As measured, Cd0.75Hg0.25Te (alloy, F-43m) has an optical gap of 1.03 eV (film, electrodeposited, annealed at 300 C, optical absorption). According to HSE06 hybrid DFT, Cd3HgTe4 (space group Pmm2) has a calculated minimum vertical band gap of 1.065 eV.
According to DFT (PBEsol), magnesium germanium nitride (space group R-3m) (+0.5% uniaxial strain along [11-20]) has a lowest zone-centre optic mode frequency (negative when imaginary) of 209.0 1/cm, an in-plane (⊥ c) lattice thermal conductivity at 300 K of 19.09 W/(m·K) and an isotropic average of the lattice thermal conductivity tensor at 300 K in the absence of isotopic disorder of 18.46 W/(m·K).
In the lab, BaS3 (P-421m) shows a band gap of 2.51 eV (nanostructure, diffuse reflectance). At the HSE06 hybrid DFT level, barium trisulfide (space group P-42<sub>1</sub>m) (+0.5% biaxial strain in the (001) plane) shows a calculated electronic band gap of 2.52 eV.
At the DFT (PBEsol) level, Cd<sub>5</sub>S<sub>4</sub>Se (space group R3m) shows a lowest zone-centre optic mode frequency (negative when imaginary) of 26.41 1/cm.
According to HSE06 hybrid DFT, CaZn2In (space group P4/mmm) (on the lattice of CaAu2In) has a lowest zone-centre optic mode frequency (negative when imaginary) of 41.04 1/cm.
According to AM05, BaLa<sub>2</sub>Au (space group P4mm) has a DOS within ~0.2 eV of E<sub>F</sub> of 1.279 states/eV per atom and a ⟨v<sub>F</sub>⟩ of 2.717 10⁵ m/s.
According to SevenNet-l3i5 (machine-learned potential), SrRuFeB<sub>2</sub> (space group I-4m2) (remark: without LO-TO splitting) has a highest Γ-point phonon frequency of 534 1/cm.
According to HLE16, HgZnS<sub>2</sub> (space group Pna2<sub>1</sub>) has a mean electronic dielectric constant ε<sub>∞</sub> of 5.329 and a directionally averaged long-wavelength refractive index of 2.308.
According to r2SCAN meta-GGA, Sc3Ru2Al (space group P4/mmm) has a calculated density of 5.787 g/cc, a mean nearest-neighbor separation of 2.773 Å, a unit-cell parameter a of 3.264 Å, a c lattice constant of 9.805 Å and an avg. NN distance at the Al site (14 neighbors) of 3.088 Å.
According to PET-MAD-S 1.6 (machine-learned potential), Ra<sub>2</sub>YMoO<sub>6</sub> (space group Fm-3m) (+1.5% biaxial strain in the (001) plane, other dimensions held) has a lowest zone-centre optic mode frequency (negative when imaginary) of 91.66 1/cm.
According to HSE06 hybrid DFT, VWIr2 (space group Cmmm) has a K<sub>0</sub> of 343 GPa.
According to rVV10, Ti<sub>4</sub>STe<sub>7</sub> (space group P3m1) has a G<sub>H</sub> of 14.88 GPa, a modulus of elasticity (Hill average) of 39.15 GPa, a C11 of 83.51 GPa, a C12 of 29.65 GPa, a C13 of 18.13 GPa and a C33 of 42.32 GPa.
At the BEEF-vdW level, Ga<sub>2</sub>TaNbO<sub>8</sub> (space group Cm) (remark: doubtful) shows an average electron effective mass of 1.97 m₀.
According to DFT (PBEsol), BeZn<sub>4</sub>Se<sub>2</sub>Te<sub>3</sub> (space group Cm) (at 3 GPa) (remark: without LO-TO splitting) has a highest Γ-point phonon frequency of 512 1/cm.
At the rVV10 level, SnCl<sub>3</sub>Br (space group Pmn2<sub>1</sub>) (at 1.5 GPa) (remark: without LO-TO splitting) shows a highest Γ-point phonon frequency of 361 1/cm.
At the MACE-MPA-0 (machine-learned potential) level, Lu<sub>2</sub>Sc<sub>3</sub>In<sub>2</sub>N<sub>7</sub> (space group R3m) shows a formation enthalpy of -1.31 eV per atom.
Measurements on unstrained HfO2 (amorphous) find a band gap of 5.7 eV (electron energy loss spectroscopy). According to HSE06 hybrid DFT, hafnium dioxide (space group C2/m) (on the lattice of TiO2) has a calculated electronic band gap of 6.36 eV.
At the PET-OMat-S (machine-learned potential) level, CsAlC2O6 (space group R-3) shows a lowest zone-centre optic mode frequency (negative when imaginary) of 64.38 1/cm, an average lattice thermal conductivity at 300 K of 2.898 W/(m·K), an in-plane (⊥ c) lattice thermal conductivity at 300 K of 3.584 W/(m·K), a κ<sub>ph</sub> ∥ c at 300 K of 1.526 W/(m·K) and an isotropic average of the lattice thermal conductivity tensor at 300 K in the absence of isotopic disorder of 2.903 W/(m·K).
At the HSE06 hybrid DFT level, Al5Bi3Se3 (space group Pmm2) shows a formation enthalpy of -0.41 eV per atom.
At the rVV10 level, WTaTe<sub>4</sub> (space group R3m) shows a formation enthalpy of -0.10 eV per atom.
At the DFT (PBEsol) level, Ag<sub>4</sub>Au<sub>2</sub>TaNbS<sub>8</sub> (space group P-4m2) shows a lowest zone-centre optic mode frequency (negative when imaginary) of 23.02 1/cm.
At the mBEEF level, WMoSi (space group Pmmn) (remark: doubtful: it includes the strain energy of another functional's geometry) shows a formation enthalpy of -0.16 eV per atom.
At the r2SCAN+SOC level, La<sub>3</sub>AuS<sub>6</sub> (space group P-1) (-2.4% biaxial strain in the (001) plane) shows a cell volume per atom of 25.6 A^3/atom.
According to rigid-ion Morse (force field), SrCaSc<sub>4</sub>O<sub>8</sub> (space group F-43m) (+2.25% biaxial strain in the (110) plane, other dimensions held) has an E<sub>strain</sub> of 12.80 meV per atom and a mean biaxial stress (tension positive) of 6.206 GPa.